Formula, Space group, Case, Theory, Remark, Calculated Eg [eV], lab value
HfTiN2O, "Cm, No. 8", +3.38% shear deformation between [100] and [010], GGA-PBE, "doubtful: the cells may differ in a second way, such as a distortion that only some of them made, so their differences needn't come from the stated change", 1.6, -
TaNbC2, R-3m, -1.5% biaxial strain in the (0001) plane, r2SCAN+D3(BJ), -, 0.0, -
Cr2SbTe, P-6m2, -, HSE06 hybrid DFT, -, 0.0, -
O3-NaRhO2, -, under biaxial strain of +1.5% in the (0001) plane, GW (G₀W₀@PBEsol), -, 2.4, "unstrained NaRhO2 (R-3m): band gap = 1.8 eV (298 K, UV-vis diffuse reflectance)"